* Hf6ZnSn2 (space group P-62m): r2SCAN volume 21 Å³/atom
* palladium diselenide (space group R-3m): r2SCAN+rVV10 volume 21 Å³/atom [observed: PdSe2 (Pbca): volume 21.20 Å³/atom (diffraction)]